With TASK, we obtain for C5H8F4N2O [#15] (+1.5% biaxial strain in the (001) plane) a calculated VBM–CBM gap of 5.60 eV.
Calculations on In2B2N3P [Imm2] with PBEsol yield a calculated VBM–CBM gap of 0.00 eV.
With B1WC, we obtain for SrAg2Te2 [C2/c] a calculated VBM–CBM gap of 1.80 eV.
Calculations on Y2GaAlN4 [C2/m] with B1WC yield a calculated VBM–CBM gap of 2.13 eV.
Calculations on Nb2VCr2N5 [#2] (P-1 order) with HISS yield a calculated VBM–CBM gap of 0.00 eV.
With HSE06, we obtain for ScZnCuSe3 [#8] a calculated VBM–CBM gap of 1.59 eV.
With r2SCAN, we obtain for GaIn4AsBi4 [#160] a calculated VBM–CBM gap of 0.00 eV.
With vdW-DF2, we obtain for Fe3Re13 [#38] (on the lattice of Mn13Fe3) a calculated VBM–CBM gap of 0.00 eV.
With HSE06, we obtain for Zn4SeSTe2 [C2] a calculated VBM–CBM gap of 2.28 eV.
With B3PW91, we obtain for ScYLa2O6 [#187] (-3% uniaxial strain along [0001], other dimensions held) a calculated VBM–CBM gap of 3.41 eV.
Calculations on Zn2Ge3O8 [#12] with HSE06 yield a calculated VBM–CBM gap of 4.19 eV.
With r2SCAN-L, we obtain for SrIrNi [Imma] (-1.6% uniaxial strain along [100]) a calculated VBM–CBM gap of 0.00 eV.
Calculations on C18H12N6NiS4 [P-1] (at 1 GPa) with HISS yield a calculated VBM–CBM gap of 2.39 eV.
With HSE06, we obtain for MgZn2O3 [P-3m1] a calculated VBM–CBM gap of 3.35 eV. In experiments on MgZn2O3 (alloy, P63mc), the band gap is 3.99 eV (film, optical transmission).
Calculations on SnSiTe3 [P-31m] with HSE06 yield a calculated VBM–CBM gap of 0.00 eV.
Calculations on RhTi2 [#139] (+3% uniaxial strain along [001], other dimensions held) with r2SCAN yield a calculated VBM–CBM gap of 0.00 eV. When unstrained RhTi2 (phase not stated) is measured, the band gap is 0 eV (a metal, no gap).
With HSE06, we obtain for ordered Cs0.5K0.5NbO3 [#38] a calculated VBM–CBM gap of 4.44 eV.
Calculations on C6H12Cl2HgN4O3 [P-1] with vdW-DF yield a calculated VBM–CBM gap of 3.21 eV.
With rVV10, we obtain for C12H16Cl2AuN4O2 [#2] (-0.8% biaxial strain in the (001) plane) a calculated VBM–CBM gap of 0.00 eV.
With HSE06, we obtain for Sr6TeS4Se [C2/m] (at 1 GPa) a calculated VBM–CBM gap of 2.92 eV.
With r2SCAN, we obtain for Pt4Ir3 [#44] a calculated VBM–CBM gap of 0.00 eV.
Calculations on PbAs2O6 [#162] with HSE06 yield a calculated VBM–CBM gap of 3.94 eV.
With HSE06, we obtain for SrSiCl6 [Fm-3m] (on the lattice of BaSiCl6) a calculated VBM–CBM gap of 3.81 eV.
With HSE03, we obtain for ordered Nb3In0.5Ga0.5 [#200] a calculated VBM–CBM gap of 0.00 eV.